When PtNiGeSi (Pmc2₁) (-0.5% biaxial strain parallel to (001)) is calculated with vdW-DF-C09, the electronic density of states near the Fermi level (within about 0.2 eV) is 0.248 states/eV per atom.
We ran GFN1-xTB (tight binding) on SnSi₃ (R3m) (remark: without LO-TO splitting) and found that its ω_max(Γ) is 458 1/cm.
When SnSiO4 (Cmmm) is calculated with SevenNet-l3i5 (machine-learned potential) (remark: without LO-TO splitting), the ω_max(Γ) is 800 1/cm.
We ran DFT-PBEsol on Na₂Zn₂CTe (Pmm2) and found that its calculated energy gap is 0.25 eV.
When Si₇Ge (P4̄3m) (+2.4% biaxial strain parallel to (001)) is calculated with LDA+SOC (remark: doubtful: the gap is so narrow that the bands may be crossed or inverted), the calculated smallest direct gap is 0.122 eV.
We ran DFT-PBE on NiCu2Ru (P4/mmm) and found that its electronic density of states near the Fermi level (within about 0.2 eV) is 1.448 states/eV per atom, its spin polarization near the Fermi level is -44.30 %, its maximum spin magnetic moment on a single atom is 0.803 μ_B, its unscreened plasma energy averaged over polarisation directions is 4.571 eV, its ab-plane unscreened plasma frequency is 4.812 eV and its ħω_p,c is 4.044 eV.
We ran PBE0 on Cr2FeCoO6 (R3) and found that its maximum spin magnetic moment on a single atom is 4.023 μ_B.
When emplectite (CuBiS₂) (uniaxial [100] strain of -3%) is calculated with DFT-PBE, the lattice parameter along the a axis is 6.105 Å, the b-axis length is 3.967 Å, the c lattice constant is 14.67 Å, the ρ_calc is 6.294 g/cm³, the average nearest-neighbor distance is 2.380 Å and the smallest first-neighbour distance of bismuth is 2.590 Å. Measurements on CuBiS2 (Pnma) find a = 6.141, b = 3.919, c = 14.524 Å (diffraction, on the paper's own axes). Measurements on unstrained CuBiS2 (emplectite, Pnma) find a density of 6.393 g/cm³ (single crystal, X-ray density, X-ray diffraction).
We ran SevenNet-0 (machine-learned potential) on antiperovskite Ni₃ZnC and found that its formation energy per atom is -0.09 eV atom⁻¹.
When BiNbTe₄ (P6̄m2) is calculated with DFT (LDA), the electronic density of states near the Fermi level (within about 0.2 eV) is 0.880 states/eV per atom.
When CdHgS₂ (P3m1) (uniaxial [112̄0] strain of -1%) is calculated with DFT-PBEsol, the lattice parameter along the a axis is 4.152 Å, the c lattice constant is 13.55 Å, the ρ_calc is 6.238 g/cm³, the average nearest-neighbor distance is 2.533 Å, the smallest first-neighbour distance of sulfur is 2.526 Å and the largest S–ligand distance in the first coordination shell is 2.549 Å.
When Ta₂V₂TiC₅ (I4/mmm) is calculated with SevenNet-l3i5 (machine-learned potential), the GH is 165.2 GPa, the E_Hill is 420.7 GPa, the elastic stiffness coefficient c11 is 532.7 GPa, the elastic stiffness coefficient c12 is 262.0 GPa, the elastic stiffness coefficient c13 is 128.6 GPa and the elastic stiffness coefficient c33 is 679.9 GPa.
When zinc-blende SnGe (-3% biaxial strain parallel to (001)) is calculated with PET-OMAD-S (machine-learned potential) (remark: without LO-TO splitting), the ω_max(Γ) is 238 1/cm.
We ran DFT (LDA) on SrPbZrTiO6 (Pmm2) and found that its calculated smallest direct gap is 2.710 eV.
We ran DFT-HSE06 on SrCd2As2 (P-3m1) (on the lattice of SrCd2P2) and found that its calculated energy gap is 1.28 eV.
When B2 ScAl (+1.2% biaxial strain parallel to (001)) is calculated with DFT-PBE, the electronic density of states near the Fermi level (within about 0.2 eV) is 0.434 states/eV per atom, the ⟨vF⟩ is 4.583 10⁵ m/s, the strain energy is 1.022 meV per atom and the average in-plane normal stress (+ tensile, − compressive) is 0.687 GPa.
We ran DFT-PBEsol on Cs₂CoO₂ (I4/mmm) and found that its ρ_calc is 4.646 g/cm³, its average nearest-neighbor distance is 2.247 Å, its lattice parameter along the a axis is 4.300 Å, its c lattice constant is 13.79 Å and its mean bond length between the Co site and its 2 nearest neighbours is 1.705 Å.
When Bi₂InSbTe₆ (R3m) (+1.2% biaxial strain parallel to (0001)) is calculated with PBE+D3(BJ), the lattice strain perpendicular to the (0001) planes is -1.430 %.
We ran DFT-PBE on ZrVP (Pnma) (-1% biaxial strain parallel to (100)) and found that its electronic density of states near the Fermi level (within about 0.4 eV) is 0.502 states/eV per atom.
We ran MACE-MPA-0 (machine-learned potential) on Fe₆Al₂C (P4/mmm) and found that its atomic volume is 11.0 Å³ per atom.
We ran DFT-r2SCAN on K₃TaNb₂O₉ (Amm2) (+3% biaxial strain parallel to (100)) and found that its strain energy is 12.49 meV per atom and its average in-plane normal stress (+ tensile, − compressive) is 4.678 GPa.
We ran DFT-PBEsol on LuSc₂F₉ (Cmmm) (remark: doubtful) and found that its CBM effective mass is 2.38 m0.
We ran HSE06@PBE on Zn₄Te₃O (Cm) and found that its calculated smallest direct gap is 1.804 eV.
We ran DFT-PBE on L10 NiMn and found that its electronic density of states near the Fermi level (within about 0.2 eV) is 0.716 states/eV per atom, its ⟨vF⟩ is 3.379 10⁵ m/s, its spin polarization near the Fermi level is -61.25 % and its maximum spin magnetic moment on a single atom is 3.535 μ_B.